1. AgAuZnSiTe₄ (space group No. 82): CAM-B3LYP calculated band gap 2.93 eV
2. CH6N3O4Re (space group P-1), at 2 GPa: rVV10 calculated band gap 3.04 eV
3. C₂₈H₂₂O₂S₄ (space group No. 14), at 2 GPa: rVV10 calculated band gap 0.97 eV
4. Pb₂LaTaO₆ (space group No. 12): SCAN calculated band gap 2.28 eV
5. barium titanium sulfide (space group No. 156): GW (G0W0 from PBE) calculated band gap 1.50 eV; vs expt.: BaTiS3 (hexagonal room-temperature phase, P63cm): band gap 0.3 eV (300 K, scanning tunnelling spectroscopy)
6. Zr3InN (space group Pm-3m), -3% uniaxial strain along [001]: HSE03 calculated band gap 0.00 eV
7. Cd4STe3 (space group P-43m), on the lattice of Hg4STe3: LDA calculated band gap 0.44 eV
8. In₂Ga₂Te₃S₃ (space group No. 8): PBEsol+D3 calculated band gap 0.22 eV
9. Cd3Mg3S2Te4 (space group Pm): PBE0 calculated band gap 2.38 eV
10. Mn₃Pt₅ (space group No. 10), -0.5% biaxial strain in the (001) plane: PBEsol calculated band gap 0.00 eV
11. Mo₂WVSe₅Te₃ (space group No. 6), at 6 GPa: r²SCAN+rVV10 calculated band gap 0.00 eV
12. HfZrSn2S8 (space group P2/m), +2.25% shear strain between [100] and [010]: PBEsol0 calculated band gap 1.64 eV
13. Zr₄Ni₄LiAg (space group No. 83): r2SCAN calculated band gap 0.00 eV
14. Cs2InBiBr6 (space group Fm-3m), -1% biaxial strain in the (001) plane: evGW0@PBEsol calculated band gap 1.39 eV
15. C₆H₈O₄ (space group No. 1), at 3 GPa: rVV10 calculated band gap 2.91 eV
16. NiGaF6 (space group R-3), no spin: PBEsol (remark: doubtful: the cells may be in different spin or electronic states, so their differences needn't come from the stated change) calculated band gap 0.00 eV
17. Fe5Pt6Co (space group Cmmm): PBEsol calculated band gap 0.00 eV
18. C₁₆H₁₁ClO (space group No. 1), -1% biaxial strain in the (001) plane: CAM-B3LYP calculated band gap 5.77 eV
19. MgSn₅Se₆ (space group No. 12), +1.8% shear strain between [100] and [010]: HSE06 calculated band gap 0.44 eV
20. Ta₂SnTe₃S₃ (space group No. 8): r²SCAN+D3(BJ) calculated band gap 0.00 eV
21. MgHgPb₂P₄ (space group No. 82), on the lattice of MgHgSn2P4: HSEsol calculated band gap 0.46 eV
22. Zr₂SnB (space group No. 166): r²SCAN+rVV10 calculated band gap 0.00 eV
23. CaRuPb₂O₆ (space group No. 148), +3% uniaxial strain along [1-100]: r2SCAN calculated band gap 0.00 eV
24. Bi₂Si₂O₇ (space group No. 12), +0.5% biaxial strain in the (001) plane: HSE06 calculated band gap 3.45 eV